Simulation summary

When Mn5Ga8 (R3m) is calculated with r²SCAN, the net spin moment is 0.0 μ_B/atom.

We ran the RPA on the spins' coupling (on r2SCAN+U's orbitals) on manganese(II) arsenate (Mn3(AsO4)2) (P2_1/c) and found that its RPA energy difference ΔE = E(AFM) − E(FM) is -8 meV per magnetic atom.

We ran PBEsol on Ti6AuIn (Pm-3) and found that its net spin moment is 0.0 μ_B/atom.

When Sc8As4Se3 (C2/m) is calculated with r²SCAN, the atomic volume is 21 Å^3/atom.

We ran HSE06 on strontium arsenate (Sr3(AsO4)2) (R-3m) and found that its calculated bandgap is 6.2 eV.

We ran r2SCAN+rVV10 on Nd2OsSi2 (C2/m) and found that its atomic volume is 21 Å^3/atom.

We ran r2SCAN+U on molybdenum trifluoride (MoF3) (R-3c) and found that its modulus of rigidity is 20 GPa and its elastic modulus is 48 GPa.

When Sr2(O2)F2 (C2/m) is calculated with r²SCAN, the modulus of rigidity is 34 GPa and the elastic modulus is 89 GPa.

When marcasite-type iron diphosphide is calculated with HSE06, the calculated minimum direct band gap is 2.05 eV.

When Y2CSe (R-3m) is calculated with r²SCAN, the ρ is 5.52 g/cm3, the decomposition energy (negative if stable) is -49 meV per atom and the E_coh per atom is 6.01 eV per atom.

When Co2Mn3O8 (Pmn2_1) (u: 2.0) is calculated with the RPA on the spins' coupling (on r2SCAN+U's orbitals), the RPA energy difference ΔE = E(AFM) − E(FM) is -67 meV per magnetic atom.

We ran r²SCAN on Ra6Ca7H26 (C2/m) and found that its ρ is 4.09 g/cm3, its decomposition energy (negative if stable) is 73 meV per atom and its E_coh per atom is 2.69 eV per atom.

When SrPt2B (P6222) is calculated with r²SCAN, the ρ is 11.64 g/cm3, the decomposition energy (negative if stable) is 40 meV per atom, the E_coh per atom is 5.60 eV per atom and the electronic density of states at the Fermi level N(E_F) is 0.48 per eV per atom.

When Cr5B3 (I4/mcm) is calculated with r2SCAN+DMFT at 600 K with a fixed double counting, paramagnetic, the DMFT-calculated electronic gap of the paramagnet is 0.0 eV, the DMFT mass renormalization is 1.25, the Sommerfeld constant per formula unit calculated within DMFT is 15.5 mJ/(mol K²), the largest instantaneous local magnetic moment along one axis from DMFT is 1.87 μ_B and the largest long-time local moment (z component, paramagnetic DMFT) is 0.16 μ_B. Measurements on Cr5B3 (I4/mcm) find a band gap of 0 eV (metallic, no gap).

When SrBrCl (Pnma) is calculated with AFQMC on cohesion (against r2SCAN+rVV10), the ΔE_coh (AFQMC − DFT) is -0.10 eV per atom.

We ran r²SCAN on La4O4Se3 (Amm2) and found that its static ε_r is 24.

When orthorhombic bismuth metasilicate (Cmc2_1) is calculated with r²SCAN, the ρ is 7.82 g/cm3, the decomposition energy (negative if stable) is 11 meV per atom and the E_coh per atom is 4.91 eV per atom.

We ran G0W0's levels and their symmetry (from r2SCAN, with HSE06's spin-orbit coupling) on zinc-blende gallium bismuthide (F-43m) (start: r²SCAN) and found that its energy margin of the class assignment at the G0W0 level is 1.97 eV and its E_inv (G0W0, negative for inverted bands) is -1.97 eV.

When the (310) face of cyanuric chloride (C3N3Cl3) (C2/c) is calculated with r2SCAN+D4, the surface formation energy is 0.1 J m-2.

We ran r²SCAN on Mn3FeGe2 (Amm2) and found that its bulk modulus is 97 GPa.

We ran r²SCAN on ilmenite cadmium metastannate and found that its net spin moment is 0.0 μ_B/atom.

When SrNi2GeAs (I4mm) is calculated with r²SCAN, the formation energy from the elements is -0.6 eV per atom.

We ran r²SCAN on CdVO3 (Pnma) and found that its atomic volume is 13 Å^3/atom. Experiment gives CdVO3 (Pnma) a volume of 13.39 Å³/atom (diffraction).

When perovskite SrBiO3 is calculated with the RPA on the bulk modulus (on r2SCAN's orbitals), the RPA bulk modulus is 121.9 GPa.